Simulation summary

formula & symmetry & system & experiment & theory & remark & result \\
\hline
N₃Nb₂Ta & Amm2 & - & - & GGA-PBE & - & cell parameter a 5.584 Å; length of lattice vector b 2.976 Å; c lattice constant 15.48 Å; ρ_calc 10.55 g cm⁻³; mean NN distance 2.208 Å \\
SnBi2Se2S & Imm2 & +1% uniaxial strain along [010], other dimensions held & - & PET-OMat-S (machine-learned potential) & - & energy difference ΔE with respect to the unstrained lattice 1.123 meV atom⁻¹; uniaxial stress (tension positive) 1.314 GPa \\
HfSSe & P3m1 & - & - & GW (G₀W₀@PBE) & - & computed bandgap 1.28 eV \\
SSeV & - & atomically thin sheet & - & WC & doubtful: it includes the strain energy of another functional's geometry & E_f -0.85 eV atom⁻¹ \\
CsI₃Pb & Pm3̄m & on the lattice of CsPbBr3 & unstrained CsI3Pb (orthorhombic Pnma): bulk modulus = 27.7 GPa (298 K, synchrotron XRD) & r²SCAN+D3(BJ) & - & incompressibility 40 GPa \\
MgZn2O3 & P3m1 & +1.2% biaxial strain in the (0001) plane & - & rigid-ion Morse (force field) & - & energy difference ΔE with respect to the unstrained lattice 1.583 meV atom⁻¹; direction-averaged in-plane stress σip (positive for tension) 1.733 GPa \\
GeNi₂Si & P2₁ & - & - & PET-OMat-S (machine-learned potential) & - & incompressibility 144 GPa \\
GeNiPdSi & Pmn2₁ & +1.6% biaxial strain in the (001) plane & - & GGA-PBE & - & density of states N(E) averaged over approximately EF ± 0.2 eV 0.258 states/eV per atom \\
PtNiSi & F-43m & at 5 GPa & - & GGA-PBE & without LO-TO splitting & maximum zone-center phonon frequency (no LO-TO splitting) 280 1/cm \\
hcp Al & - & +1% biaxial strain in the (0001) plane & - & GGA-PBEsol & - & wavenumber of the lowest-lying optical phonon at the Brillouin zone centre (negative if imaginary) 143.7 1/cm \\
MgGeN2 & P3m1 & at 12 GPa & MgGeN2 (Pna21) at ambient pressure: density = 4.41 g/cm³ (X-ray density, X-ray powder diffraction) & GGA-PBEsol & - & cell parameter a 3.132 Å; c lattice constant 5.241 Å; ρ_calc 4.662 g cm⁻³; mean NN distance 1.841 Å; average first-shell bond length around the Ge site 1.737 Å \\
Ag₂CrF₇Mn & Imma & - & - & PBE+U & - & net magnetization 0.73 Bohr magnetons per atom \\
InTe & - & sheet, on the lattice of InSe & - & GGA-PBEsol & without LO-TO splitting & maximum zone-center phonon frequency (no LO-TO splitting) 225 1/cm \\
Cl₃CsTl & Fm3̄m & -3% biaxial strain in the (001) plane & - & GGA-PBEsol & - & volume 31.9 Å³ per atom \\
Hf3Zr2N5 & R-3m & +2% uniaxial strain along [1-100] & - & GGA-PBEsol & - & volume 11.6 Å³ per atom \\
Zr3CN2 & P-3m1 & - & - & GGA-PBEsol & - & E_f -1.65 eV atom⁻¹ \\
MoW₂ & Fmmm & - & - & PW91 & doubtful & average vF 7.876 10⁵ m/s \\
F₂HLi & R3̄m & -2% biaxial strain in the (0001) plane & - & GGA-PBE & without LO-TO splitting & maximum zone-center phonon frequency (no LO-TO splitting) 1656 1/cm \\
Heusler Co₂MnSi & - & - & a = 5.645 Å (Heusler) & GGA-PBEsol & - & ρ_calc 7.694 g cm⁻³; mean NN distance 2.415 Å; cell parameter a 5.577 Å; Mn-site bond length averaged over the 8 nearest neighbours 2.415 Å \\
β-N₄Si₃ & - & - & volume = 10.42 Å³/atom (diffraction) & GGA-PBE & - & volume 10.6 Å³ per atom \\
O₂Ti & P6₂22 & - & O2Ti (anatase, I41/amd): hole mass = 0.8 m_e & LDA & doubtful & mh* (harmonic average over directions) 1.596 m₀ \\
delafossite CuO₂Sc & R3̄m & - & - & PET-MAD-S 1.6 (machine-learned potential) & - & G_Hill 51.49 GPa; Young's modulus E in the Hill approximation 138.2 GPa; elastic stiffness constant C11 215.0 GPa; elastic stiffness constant C12 67.16 GPa; elastic stiffness constant C13 102.5 GPa; elastic stiffness constant C33 411.8 GPa \\
Co₂FeSi₆ & P3̄m1 & - & - & r²SCAN & - & volume 12.6 Å³ per atom \\
CSi₃ & R3m & -4.5% uniaxial strain along [1-100] & - & MACE-MPA-0 (machine-learned potential) & - & energy difference ΔE with respect to the unstrained lattice 6.321 meV atom⁻¹; uniaxial stress (tension positive) -2.710 GPa \\